Calculated properties

Q: What does PBE+D3 give for ordered Ga0.8Al0.2P in I-4?
A: The volume is 20.8 Å3/atom.

Q: What does GGA-PBEsol give for CuNiSe2 in P3m1?
A: The volume is 19.3 Å3/atom.

Q: What does GGA-PBEsol give for a nanosheet of ordered Sn0.5Ge0.5O2 (uniaxially strained by +1.6% along a shortest lattice vector, transverse dimensions unchanged)?
A: The IP is 8.37 eV.

Task: estimate the MACE-MPA-0+D3(BJ) (machine-learned potential) result for LiSbSe2 in Cm (remark: without LO-TO splitting).
Answer: highest-frequency Γ mode without LO–TO splitting 201 1/cm

Task: estimate the GGA-PBE result for Ba2PtAuAs2 in P-6m2.
Answer: a-axis length 4.460 Å, unit-cell parameter c 9.516 Å, mass density 8.273 g/cm^3, nearest-neighbor distance averaged over all atoms 2.864 Å, minimum first-shell distance around Pt 2.575 Å and longest Pt bond length in the first coordination shell 2.575 Å

Q: What does GGA-PBE give for PbTi2SnO6 in P4/mmm?
A: The directionally averaged hole effective mass (harmonic mean) is 0.381 m₀.

Task: estimate the HSE06@PBE result for a nanosheet of GaS (+1.5% in-plane biaxial strain).
Answer: calculated VBM–CBM gap 3.13 eV

Task: estimate the PET-OMat-S (machine-learned potential) result for high-temperature clinoenstatite (MgSiO3) in C2/c (biaxially strained by +1.5% in the (001) plane).
Answer: strain energy 2.716 meV/atom and mean biaxial stress (tension positive) 2.508 GPa

Q: What does GGA-PBEsol give for VFe2Al in I4/mmm (using the MnFe2Al cell parameters)?
A: The bulk modulus B0 is 263 GPa.

As measured, BiFeO3 (perovskite) has a saturation moment per atom of 0.01 μB (in a saturating field, 5 K, weak ferromagnetism of canted antiferromagnet, epitaxial film, SQUID magnetometry).
Task: estimate the PBE+U result for rhombohedral BiFeO3 in R3c (+2% uniaxial strain along [0001], other dimensions held).
Answer: magnetization M 0.00 μB/atom

Task: estimate the SevenNet-0 (machine-learned potential) result for β-V2N in P-31m.
Answer: volume 10.5 Å3/atom

Q: What does GGA-PBE give for ZrTiN2 in P4/mmm (+1% uniaxial strain along [001], other dimensions held) (remark: without LO-TO splitting)?
A: The highest-frequency Γ mode without LO–TO splitting is 547 1/cm.

In the lab, Si3N4 (P63/m) shows a volume of 10.39 Å³/atom (200 K, diffraction).
Task: estimate the GGA-PBEsol result for willemite-II Si3N4 in I-43d.
Answer: volume 9.6 Å3/atom

Q: What does PET-MAD-S 1.6 (machine-learned potential) give for ZrMoCN in P3m1 (uniaxial [0001] strain of -1.5%)?
A: The volume is 11.7 Å3/atom.

Task: estimate the SevenNet-l3i5 (machine-learned potential) result for MgZnSi2O6 in R3.
Answer: bulk modulus B0 186 GPa

Task: estimate the GGA-PBEsol result for Li6CS in P-6m2 (biaxially strained by +1.5% in the (0001) plane).
Answer: calculated VBM–CBM gap 0.00 eV

Q: What does GGA-PBE give for BePbAs2 in R3m (uniaxial [11-20] strain of -2.4%)?
A: The calculated VBM–CBM gap is 0.00 eV.

Task: estimate the HSE06@PBE result for CsPbBr2I in Amm2 (uniaxial [100] strain of +3%).
Answer: calculated VBM–CBM gap 1.99 eV

Q: What does LAK give for ScAl2N3 in P3m1?
A: The volume is 11.9 Å3/atom.

Task: estimate the MACE-MPA-0 (machine-learned potential) result for In2Ga2P3Sb in Amm2.
Answer: volume 25.8 Å3/atom

Q: What does HSE06@PBE give for a nanosheet of WTe2 (+3% in-plane biaxial strain)?
A: The IP is 4.86 eV.

Q: What does GGA-PBE give for Ga5P3As2 in R3m?
A: The a-axis length is 3.960 Å, the unit-cell parameter c is 48.51 Å, the mass density is 4.471 g/cm^3 and the nearest-neighbor distance averaged over all atoms is 2.407 Å.

Task: estimate the GGA-PBE result for Ti2Ru4PtAl3 in R3m (ε = +3% along [0001], all other strain components zero).
Answer: average DOS within approximately ±0.2 eV of the Fermi level 0.364 states/eV per atom, strain energy 12.45 meV/atom and σ_uniaxial (tensile > 0) 9.229 GPa

In experiments on GaSb (F-43m), the band gap is 0.73 eV (298 K).
Task: estimate the HSE06 hybrid DFT result for zinc blende GaSb in F-43m.
Answer: calculated VBM–CBM gap 0.66 eV

Q: What does AM05 give for Ti3C2Si MAX phase?
A: The average DOS within approximately ±0.4 eV of the Fermi level is 0.309 states/eV per atom.

Task: estimate the GGA-PBEsol result for HfTiAg in I4mm (biaxially strained by -1% in the (100) plane).
Answer: calculated VBM–CBM gap 0.00 eV

Task: estimate the mBJ result for PbHfO3 in I4/m.
Answer: directionally averaged hole effective mass (harmonic mean) 1.341 m₀

Q: What does GGA-PBEsol give for ZrO2 in Pca21 (biaxially strained by +2% in the (100) plane)?
A: The longest O bond length in the first coordination shell is 2.283 Å and the strain along the (100) plane normal is -1.393 %.

Task: estimate the r2SCAN+rVV10 result for pirquitasite (Ag2ZnSnS4) in I-4.
Answer: calculated lowest direct bandgap 0.916 eV

Experiment gives unstrained K3As (P63/mmc) a volume of 36.99 Å³/atom (diffraction).
Q: What does DFT-LDA give for K3As in Fm-3m (biaxially strained by -1% in the (110) plane)?
A: The volume is 29.5 Å3/atom.

Task: estimate the vdW-DF-cx result for ordered Ge0.5Si0.5O2 in C2 (remark: doubtful).
Answer: directionally averaged hole effective mass (harmonic mean) 3.323 m₀

Task: estimate the GGA-PBEsol result for ordered Hf0.5Zr0.5N in P4/nmm.
Answer: volume 11.6 Å3/atom